ScSnSe2I (I-4m2, No. 119), +2% axial strain in the [001] direction by GGA-PBE (remark: doubtful) -> average high-frequency dielectric constant 11.65, static refractive index n(0) averaged over directions 3.413
HfZr2N3 (P2/m) by GGA-PBE -> volume per atom 12.0 Å^3/atom
zirconium niobium carbide ZrNb2C3 (P-3m1, No. 164) by revPBE -> density of states within about 0.2 eV of the Fermi energy 0.305 states/eV per atom
cobalt nickel silicide Co2NiSi6 (I4/mmm, No. 139), +2% [110] uniaxial strain, lateral dimensions fixed by PET-OMAD-S (machine-learned potential) -> strain-induced change in total energy 4.084 meV atom⁻¹, uniaxial stress σ (positive in tension) 4.943 GPa
α-cesium lead bromide, -1% equibiaxial strain in (111) by AM05 -> theoretical direct gap Eg,dir 1.595 eV
manganese rhodium silver oxide Mn7Rh2AgO12 (C2, No. 5) by PBE+U -> net magnetization 1.46 μ_B/atom
Zr3VC4 (Pm-3m), -2% biaxial strain in the (110) plane by GGA-PBEsol -> density of states within about 0.2 eV of the Fermi energy 0.331 states/eV per atom, strain-induced change in total energy 16.69 meV atom⁻¹, average in-plane normal stress (+ tensile, − compressive) -11.41 GPa
PdNi3In2 intermetallic (P-6m2, No. 187), -1% equibiaxial strain in (0001) by GGA-PBEsol -> out-of-plane strain normal to (0001) 0.677 %
L12 ScPd3 by PET-OMat-S (machine-learned potential) -> volume per atom 16.1 Å^3/atom; vs measured: volume = 15.50 Å³/atom (diffraction)
ZrSiCSn (Pmn21, No. 31) by LDA -> density of states within about 0.2 eV of the Fermi energy 0.568 states/eV per atom
magnesium zinc oxide MgZn5O6 (P3m1, No. 156), -1% equibiaxial strain in (0001) by CHGNet 0.3.0+D3(BJ) (machine-learned potential) -> strain-induced change in total energy 1.347 meV atom⁻¹, average in-plane normal stress (+ tensile, − compressive) -1.754 GPa
MnFeNi6 intermetallic (P4/mmm, No. 123) by MACE-MPA-0 (machine-learned potential) -> bulk modulus B0 202 GPa